Simulation summary

TaW2N3 (R32), under biaxial strain of +3% in the (0001) plane, other dimensions fixed / PBE / density of states within about 0.2 eV of the Fermi energy 0.514 states/eV per atom / strain energy per atom 45.00 meV/atom / half-trace of the in-plane stress tensor (compression negative) 20.97 GPa
SnGe2SiS5 (Cm) / PET-OMat-S (machine-learned potential) / heat of formation -0.27 eV per atom
YSb5O12 (R-3m) / PBEsol / effective mass of electrons 1.29 m_0
Pd (Fm-3m) / PBE / density of states within about 0.2 eV of the Fermi energy 2.245 states/eV per atom / avg. Fermi velocity v_F 2.749 10⁵ m/s / Hill shear modulus 42.90 GPa / Young's modulus (Voigt–Reuss–Hill average) 118.7 GPa / C11 201.2 GPa / C12 153.3 GPa; vs experiment: shear modulus 50 GPa (fcc, 298 K, annealed), Young's modulus 123 GPa (fcc), C11 234 GPa, C12 176.1 GPa (0 K, low-temperature limit)
CuH (P63mc) / HSE06 / calculated bandgap energy 1.60 eV
Pb3Se2Te (C2/c), -1.6% biaxial strain in the (100) plane / PBE / first-shell Te bond distance (max.) 3.249 angstrom / lattice strain Δd/d_0 of the (100) planes 1.677 %
4H-SiC / EDIP (force field) (remark: without LO-TO splitting) / top zone-centre optical mode 1093 cm⁻¹; vs experiment: SiC (3-layer polytype, F-43m): highest zone-centre phonon 795 cm⁻¹ (Raman)
ordered Sn0.25Ge0.5Si0.25O2 (P2) / SevenNet-l3i5 (machine-learned potential) / volume 9.8 Å³ per atom
MgZnAs2O7 (C2/m), ordered C2 structure with 67% unlike-atom pairs / mBJ (remark: doubtful: the cells may differ in a second way, such as a distortion that only some of them made, so their differences needn't come from the stated change) / calculated bandgap energy 4.34 eV
cuprite Cu2O, (001) in-plane biaxial strain of +4.5% / PBE / volume 13.4 Å³ per atom; vs experiment: unstrained Cu2O (Pn-3m): volume 12.96 Å³/atom (diffraction)
ordered NaBiS1.5Se0.5 (Imm2), under uniaxial strain of +1.6% in the [001] direction / PBE / first-shell S bond distance (max.) 3.362 angstrom / average transverse strain -0.173 %
Pt3NiGeSi3 (Pm), (001) in-plane biaxial strain of -0.8% / PBE / first-shell Pt bond distance (max.) 3.009 angstrom / lattice strain Δd/d_0 of the (001) planes 0.898 %
orthorhombic La2Ti2O7 (Cmc2_1), under biaxial strain of -1.5% in the (010) plane, other dimensions fixed / PBEsol (remark: without LO-TO splitting) / top zone-centre optical mode 811 cm⁻¹
Y2CoZn4Pb4 (Pmm2), (010) in-plane biaxial strain of +2% / PBE / first-shell Pb bond distance (max.) 3.590 angstrom / lattice strain Δd/d_0 of the (010) planes -1.839 %
Ta5Ge3 (I4/mcm), +0.5% biaxial strain in the (001) plane / PBEsol / density of states within about 0.4 eV of the Fermi energy 0.383 states/eV per atom
YPtBi (F-43m) / PBE / aggregate compressional wave velocity V_P 3.655 km s⁻¹ / transverse sound velocity v_t of the polycrystalline aggregate 1.953 km s⁻¹ / Debye characteristic temperature from elastic data 220.5 K; vs experiment: Debye temperature 222 K (single crystal, calorimetric, relaxation calorimetry)
SrBiO2I (Cmcm) / PBE / calculated direct gap E_g,dir 3.224 eV
ordered K0.5Li0.5TaO3 (R32), external pressure of 4.5 GPa / LAK / calculated direct gap E_g,dir 3.417 eV
SnSi2O6 (C222) / PW91 / effective mass of electrons 1.45 m_0
YScAl2P4 (R-3m) / PET-OMAD-S (machine-learned potential) / volume 18.0 Å³ per atom
TiVO4 (Cmmm) / LDA / density of states within about 0.2 eV of the Fermi energy 0.473 states/eV per atom / spin polarization near the Fermi level 95.09 % / largest atomic spin magnetic moment 0.997 μB
NaAgIn2S4 (C2/m) / PW91 / effective mass of electrons 0.16 m_0
Cu2InAlO4 (P-6m2) / PBEsol / calculated direct gap E_g,dir 0.977 eV
stannite-type Cu2CdSnSe4, (001) in-plane biaxial strain of +1% / LDA / strain energy per atom 0.987 meV/atom / half-trace of the in-plane stress tensor (compression negative) 0.681 GPa
Cr2Nb2C3Si (P3m1), under biaxial strain of +1% in the (0001) plane, other dimensions fixed / LDA / calculated bandgap energy 0.00 eV
Pb3Zr2S7 (I4/mmm) / r2SCAN / effective mass of electrons 0.31 m_0
Al2B3N3P2 (Cm) / r2SCAN / calculated direct gap E_g,dir 1.874 eV
Ti2NbAl5 (Pmm2) / PBE (remark: doubtful: it includes the strain energy of another functional's geometry) / heat of formation -0.39 eV per atom
chalcopyrite LiInTe2, under biaxial strain of +4.5% in the (001) plane, other dimensions fixed / PBEsol / strain energy per atom 19.29 meV/atom / half-trace of the in-plane stress tensor (compression negative) 1.844 GPa
TaMoN2 (Pmm2) / PET-MAD-S 1.6 (machine-learned potential) / Hill shear modulus 139.0 GPa / Young's modulus (Voigt–Reuss–Hill average) 350.9 GPa / Poisson's ratio (Voigt–Reuss–Hill average) 0.262 / aggregate compressional wave velocity V_P 5.960 km s⁻¹ / transverse sound velocity v_t of the polycrystalline aggregate 3.385 km s⁻¹ / Debye characteristic temperature from elastic data 512.8 K
ZnSn3O4, sheet / PW91 (remark: doubtful) / valence band maximum below the vacuum level 5.29 eV
InTe (Fm-3m), -0.5% biaxial strain in the (001) plane / PBE (remark: without LO-TO splitting) / top zone-centre optical mode 83 cm⁻¹